PBE+D3(BJ) run on BeHg2Zn (space group P2_1, monoclinic), (001) face, film thickness 12.6 Å finished: vacuum work function = 4.32 eV
PBE+D3(BJ) run on SnSSe (space group P3m1, trigonal), nanosheet, layer count 3 finished: cleavage energy Ecl = 0.37 J/m2
DFT (LDA) run on HfPdSi (space group Pnma, orthorhombic), (001) face, film thickness 11.3 Å (remark: doubtful: it includes the strain energy of another functional's geometry) finished: specific surface energy = 2.76 J/m2
WC run on Ba2Sn (space group Pnma, orthorhombic), (010) face, film thickness 8.3 Å (remark: doubtful: it includes the strain energy of another functional's geometry) finished: specific surface energy = 0.52 J/m2
DFT-PBE run on monoclinic ZrO2 finished: unit-cell parameter a = 5.190 Å, cell parameter along the b axis = 5.242 Å, unit cell dimension c = 5.378 Å, theoretical density = 5.675 g/cm3, mean nearest-neighbor separation = 2.094 Å, lattice parameter β (conventional cell) = 99.68 degrees; vs experimental value: a = 5.147, b = 5.205, c = 5.319 Å (powder XRD, on the paper's own axes), density 5.68 g/cm³ (α, monoclinic, 293 K)
DFT-PBE run on HfTeS, sheet finished: EA = 4.84 eV
AM05 run on Na4IrO4 (space group I4/m, tetragonal) finished: theoretical E_gap = 0.00 eV
PBE+D3(BJ) run on Sn2SSe2Te (space group P3m1, trigonal), neutral Te vacancy, vs. pure elements, 24 atoms/cell finished: formation enthalpy = 0.63 eV
DFT-PBEsol run on TaNbMoWAs8 (space group Cm, monoclinic) finished: volume = 17.2 Å^3/atom
DFT (LDA) run on W3MoS8 (space group Cm), sheet, 2 layers finished: effective mass of electrons = 0.65 m_0
PW91 run on Si9Ge3N16 (space group P1, triclinic) (remark: doubtful: it includes the strain energy of another functional's geometry) finished: E_form = -0.91 eV atom⁻¹
DFT-r2SCAN run on Pb4CdTe5 (space group I4/m, tetragonal), (110) face, film thickness 21.2 Å finished: theoretical minimum direct energy gap = 1.031 eV
DFT-PBE run on PbI2 (space group P42/mnm), (001) surface, 7.1 Å film finished: theoretical E_gap = 1.64 eV; vs experimental value: bulk PbI2 (P-3m1): band gap 2.52 eV (bulk crystal)
DFT-PBE run on tetragonal PbTiO3 (space group P4mm), neutral Pb interstitial, 30-atom cell, from the pure elements (remark: doubtful: it includes the strain energy of another functional's geometry) finished: formation enthalpy = 8.76 eV
DFT-PBE run on PtPdSi (space group F-43m, cubic), Ag-for-Pd substitution, 1 out of 8 (remark: doubtful) finished: substitution energy = 1.51 eV
DFT-r2SCAN run on MgZn3O4 (space group Cm, monoclinic), (010) face, film thickness 4.9 Å (remark: doubtful: it includes the strain energy of another functional's geometry) finished: specific surface energy = 1.30 J/m2
SevenNet-0 (machine-learned potential) run on ScIn3O6 (space group R3, rhombohedral), neutral In interstitial, vs. pure elements, 30 atoms/cell finished: formation enthalpy = 3.75 eV
rev-vdW-DF2 run on Sn2Ge2S3Te (space group Pm) finished: theoretical density = 5.058 g/cm3, mean nearest-neighbor separation = 2.577 Å, unit-cell parameter a = 4.648 Å, cell parameter along the b axis = 3.938 Å, unit cell dimension c = 10.88 Å, lattice parameter β (conventional cell) = 90.94 degrees
AM05 run on orthorhombic PbF2, (001) face, film thickness 3.9 Å finished: EA = 2.17 eV
DFT-PBEsol run on NbS2I2, nanosheet finished: EA = 4.01 eV
PBEsol+D3 run on GeSi3C3Sn (space group P3m1, trigonal), (11-20) face, film thickness 5.1 Å finished: density of electronic states g(E) within roughly 0.2 eV on either side of the Fermi level = 0.420 states/eV per atom
DFT-PBE run on chalcopyrite ZnSiAs2, (110) face, film thickness 5.9 Å finished: valence band maximum below the vacuum level = 5.17 eV
DFT-r2SCAN run on Ca2MoWO8 (space group I-4) (remark: doubtful) finished: orientationally averaged effective hole mass (harmonic average) = 2.041 m_0
DFT-PBE run on Cu3AlIn2O6 (space group C2/m) (remark: doubtful: it includes the strain energy of another functional's geometry) finished: E_form = -1.41 eV atom⁻¹
DFT-PBEsol run on Ge2SeS, nanosheet finished: highest Gamma-point phonon wavenumber of the calculated cell = 306.1 1/cm, E_mix (reference: GeSe and GeS sheets of the same type) = 7.454 meV atom⁻¹
MACE-MPA-0 (machine-learned potential) run on La2O2Se (space group P-3m1, trigonal), (11-20) face, film thickness 4.0 Å finished: specific surface energy = 0.76 J/m2
DFT-PBE run on NbSi5C3Ge3 (space group P3m1, trigonal), N-for-C substitution (site 3 of 3), 8.33% N doping finished: density of electronic states g(E) within roughly 0.4 eV on either side of the Fermi level = 0.308 states/eV per atom
DFT (LDA) run on GaAlN2 (space group Pmn21), (100) surface, 4.8 Å film (remark: doubtful: it includes the strain energy of another functional's geometry) finished: specific surface energy = 2.33 J/m2
SCAN run on wurtzite SiGe (space group P63mc), (10-10) surface, 10.2 Å film, hydrogen-capped (remark: doubtful: it includes the strain energy of another functional's geometry) finished: surface energy γ relative to the bulk crystal and gas-phase H2 = 0.242 J/m2
PET-OMat-S+D3(BJ) (machine-learned potential) run on Cd2Al3GaSe8 (space group C2, monoclinic) finished: transverse elastic wave velocity in the polycrystal = 2.094 km/s, Debye characteristic temperature from elastic data = 236.2 K
DFT-PBEsol run on Zr2Ta3 (space group R-3m, rhombohedral), (0001) face, film thickness 14.6 Å finished: specific surface energy = 2.01 J/m2
PET-OMAD-S+D3(BJ) (machine-learned potential) run on Ge2Si (space group Pmn2_1, orthorhombic), (100) face, 3.9 Å layer with hydrogen surface passivation finished: surface energy γ relative to the bulk crystal and gas-phase H2 = 0.436 J/m2